Calculated properties

Crystal, Symmetry, Case, Functional, Remark, Result, measured
ordered CoP0.5As0.5, Pmc2_1, -1.2% biaxial strain in the (001) plane, GGA-PBEsol, -, DOS within ~0.2 eV of E_F 0.507 states/eV per atom; strain energy per atom 3.376 meV/atom; mean in-plane normal stress in the tension-positive convention -3.789 GPa, -
Fe3CoNi2, C2/m, +3% biaxial strain in the (001) plane, GGA-PBE, -, V/N 12 Å³/atom, -
B2 Ga1 P3, P3m1, -, PET-MAD-S 1.6 (machine-learned potential), -, polycrystalline shear modulus in the Voigt-Reuss-Hill approximation 97.25 GPa; isotropic Young's modulus in the Voigt–Reuss–Hill (VRH) scheme 232.2 GPa; elastic tensor component C11 248.0 GPa; elastic tensor component C12 50.09 GPa; elastic tensor component C13 56.45 GPa; elastic tensor component C33 324.8 GPa, -
Hf1 Li2 N2, P-3m1, -, GGA-PBE, -, polycrystalline shear modulus in the Voigt-Reuss-Hill approximation 118.6 GPa; isotropic Young's modulus in the Voigt–Reuss–Hill (VRH) scheme 274.9 GPa; elastic tensor component C11 363.4 GPa; elastic tensor component C12 64.18 GPa; elastic tensor component C13 53.94 GPa, -
Ba1 I3 K1, P4/mbm, -, WC, -, V/N 52 Å³/atom, -
cinnabar-type mercury telluride, -, +1% biaxial strain in the (0001) plane, PET-OMat-S+D3(BJ) (machine-learned potential), without LO-TO splitting, highest-frequency Γ mode without LO–TO splitting 167 cm-1, "HgTe (zinc blende, F-43m): highest zone-centre phonon 116 cm⁻¹ (film, 1.5 K, resonant Raman scattering)"
Ag1 Cu1 Hf4, C2/m, -1% uniaxial strain along [001], GGA-PBEsol, -, V/N 19 Å³/atom, -
NaGdS2 (sodium gadolinium sulfide), R-3m, -, LDA, -, maximum site-projected spin moment 6.766 μB, -
Te8 W1 Zr1, P422, -, PET-MAD-S 1.6 (machine-learned potential), -, formation enthalpy -0.3 eV/atom, -
RuNbO4, Cmmm, -, MACE-MPA-0 (machine-learned potential), -, polycrystalline shear modulus in the Voigt-Reuss-Hill approximation 58.80 GPa; isotropic Young's modulus in the Voigt–Reuss–Hill (VRH) scheme 160.9 GPa; Poisson's ratio (Voigt–Reuss–Hill average) 0.368; longitudinal wave velocity of the polycrystalline aggregate 6.783 km s⁻¹; isotropic aggregate V_S 3.099 km s⁻¹; Debye temperature Θ_D from the average sound velocity 458.6 K, -
Fe2 Ni1 Ru1, P4/mmm, at 20 GPa, LDA, -, DOS within ~0.2 eV of E_F 1.214 states/eV per atom; near-E_F spin polarization 9.53 %; maximum site-projected spin moment 1.868 μB, -
La2 O7 Ta1 Y1, Cmmm, -, SevenNet-0+D3(BJ) (machine-learned potential), -, formation enthalpy -3.4 eV/atom, -
rock-salt zirconium carbide, -, "+4.5% uniaxial strain along [001], other dimensions held", GGA-PBE, -, lowest optical-branch frequency at the BZ center (negative for an imaginary mode) 299.9 cm-1, -
Pt1 S4 Se2 Sn2, -, "sheet, -1.6% biaxial strain in its plane", r²SCAN, -, "strain energy per atom 6.393 meV/atom; average in-plane stress σ_2D (+ tensile, − compressive) -1.698 N/m", -
FePtPd2Ni4, Pmm2, +0.5% biaxial strain in the (010) plane, GGA-PBEsol, -, DOS within ~0.2 eV of E_F 1.128 states/eV per atom; near-E_F spin polarization -53.20 %; maximum site-projected spin moment 2.916 μB; strain energy per atom 0.507 meV/atom; mean in-plane normal stress in the tension-positive convention 1.280 GPa, -
Na3Sb (sodium antimonide), Pmm2, -, LDA, -, V/N 27 Å³/atom, Na3Sb (P63/mmc): volume 29.48 Å³/atom (diffraction)
ordered HgS0.5Se0.5, P-4m2, -0.5% uniaxial strain along [001], Stillinger-Weber (force field), without LO-TO splitting, highest-frequency Γ mode without LO–TO splitting 339 cm-1, -
Cu1 Ni3 Zn4, I4/mmm, -, GGA-PBEsol, -, theoretical bandgap energy 0.0 eV, -
ordered SnGe0.5Si1.5N4, Pm, -, GGA-PBE, -, unit-cell parameter a 8.073 angstrom; lattice constant b 3.117 angstrom; unit-cell edge length c 8.078 angstrom; mass per unit volume 4.687 g/cm3; nearest-neighbor distance averaged over all atoms 1.800 angstrom; lattice parameter β (conventional cell) 118.0 °, -
Cd1 O2 Pb1, P4mm, -, rev-vdW-DF2, -, lowest optical-branch frequency at the BZ center (negative for an imaginary mode) 105.5 cm-1, -
InTi2N MAX phase, -, -, GGA-PBE, -, V/N 15 Å³/atom, -
D022 VAl3, I4/mmm, -, PW91, -, V/N 15 Å³/atom, -
S1 Se3 Sn6 Te2, P3m1, -, HSE03, "doubtful: the step to a band edge, which was taken from another method's bands, may not hold here", theoretical bandgap energy 0.0 eV, -
SnS (tin monosulfide), P6_3/mmc, -, WC, -, DOS within ~0.2 eV of E_F 0.202 states/eV per atom; Fermi-surface average of v_F 6.494 10⁵ m/s, -